Calculated properties

1. NaCl-type cerium antimonide, (110) facet, 11.1 Å film: HSE computed energy gap 0.00 eV; vs experiment: bulk CeSb (Fm-3m): band gap = 0 eV (a metal, no gap)
2. Pd-Au-Bi compound Pd2AuBi (space group Fm-3m, no. 225), (110) facet, 9.3 Å film: r2SCAN+SOC computed energy gap 0.00 eV
3. Nb-Co compound NbCo (space group Pnma, no. 62), (010) facet, 7.9 Å film: r2SCAN+rVV10 computed energy gap 0.00 eV
4. Zr2FeSi2 (zirconium iron silicide) (space group P4/mbm, no. 127), (100) facet, 12.3 Å film: GGA-PBEsol computed energy gap 0.00 eV
5. Zr2MoAu (space group P4/mmm), (110) surface, 9.6 Å film: HSE03+SOC computed energy gap 0.00 eV
6. Cu2TlInTe4 (space group C2): HSE computed energy gap 0.39 eV
7. LaRuGe (lanthanum ruthenium germanide) (space group P4/nmm, no. 129), (100) facet, 12.9 Å film: HISS computed energy gap 0.00 eV
8. Cu-Al compound Cu5Al4 (space group I4/mmm, no. 139), (110) facet, 22.2 Å film: HSE computed energy gap 0.00 eV
9. Ca2La2AlGaS8 (space group Pm, no. 6): PBEsol0 computed energy gap 3.10 eV
10. CaTlTeI (space group R3m, no. 160), two-dimensional crystal, 1 layer: HSE computed energy gap 3.06 eV
11. ScAgTe2 (space group P-3m1): SOGGA (remark: doubtful: the gap is so narrow that the bands may be crossed or inverted) computed energy gap 0.10 eV
12. Ti6N (titanium nitride) (space group P-31m, no. 162): r²SCAN computed energy gap 0.00 eV
13. Ir-In compound IrIn2 (space group I4/mcm, no. 140): GAM computed energy gap 0.00 eV
14. YCo2Ge2 (yttrium cobalt germanide) (space group I4/mmm, no. 139): r2SCAN+rVV10 computed energy gap 0.00 eV
15. MgPb2SSe2 (space group P3m1, no. 156), (11-20) facet, 8.2 Å film: HSE computed energy gap 2.29 eV
16. In4AlP5 (indium aluminum phosphide) (space group I-4m2, no. 119): HSE computed energy gap 1.84 eV; vs experiment: Al0.2In0.8P (P63mc): band gap = 1.8 eV (nanostructure, 300 K, broad cathodoluminescence peak assigned to the shell)
17. TaNiGe (tantalum nickel germanide) (space group Pnma, no. 62), (001) facet, 3.6 Å film: HSE computed energy gap 0.00 eV
18. CdZn3Te4 (cadmium zinc telluride) (space group Cm, no. 8), (010) facet, 10.9 Å film: HISS+SOC computed energy gap 2.53 eV
19. Sc-Hf-Ru compound Sc4HfRu (space group P4/mmm, no. 123), (110) facet, 6.8 Å film: HSE computed energy gap 0.00 eV
20. Rh-Ni-Cu-Zn compound RhNiCuZn (space group F-43m, no. 216), (110) facet, 10.2 Å film: v2-sregTM computed energy gap 0.00 eV
21. copper aluminum ditelluride (space group Fdd2, no. 43): GGA-PBEsol computed energy gap 1.15 eV; vs experiment: CuAlTe2 (I-42d): band gap = 2.06 eV (approximate)
22. Ti3Pd3Ge2Si (space group P-62m, no. 189), (10-10) facet, 11.3 Å film: r2SCAN+D3(BJ)+SOC computed energy gap 0.00 eV
23. Ba2AuN2 (barium gold nitride) (space group C2/c, no. 15), (010) facet, 6.4 Å film: HSE (remark: doubtful: the cells may differ in a second way, such as a distortion that only some of them made, so their differences needn't come from the stated change) computed energy gap 0.00 eV
24. Mg2CdSe2Te (space group Cmc2_1, no. 36), (100) facet, 6.5 Å film: HSE computed energy gap 3.26 eV
25. Zr-Nb compound Zr2Nb (space group P4/nmm, no. 129), (001) facet, 11.3 Å film: r2SCAN+SOC computed energy gap 0.00 eV
26. FePd2Ni6 (space group C2/m), (001) surface, 10.8 Å film: HISS computed energy gap 0.00 eV
27. NiS2 (space group Pnnm), (100) surface, 9.0 Å film: HSE computed energy gap 0.00 eV; vs experiment: bulk NiS2 (vaesite, Pa-3): band gap = 0.27 eV (300 K, approximate value)
28. La-Pd-Au-Sn compound LaPdAuSn2 (space group P4/nmm, no. 129): r2SCAN+SOC computed energy gap 0.00 eV
29. Ti-In compound Ti5In (space group P-62m, no. 189), (10-10) facet, 4.4 Å film: r²SCAN computed energy gap 0.00 eV
30. In3Ga2As2Sb3 (space group I-4m2, no. 119), (100) facet, 6.6 Å film: r²SCAN (remark: doubtful: the gap is so narrow that the bands may be crossed or inverted) computed energy gap 0.07 eV
31. Ir-Pt compound IrPt8 (space group I4/mmm, no. 139), (001) facet, 5.8 Å film: optPBE-vdW computed energy gap 0.00 eV
32. NaCa3Bi2H (sodium calcium bismuth hydride) (space group Immm, no. 71): HISS+SOC computed energy gap 1.25 eV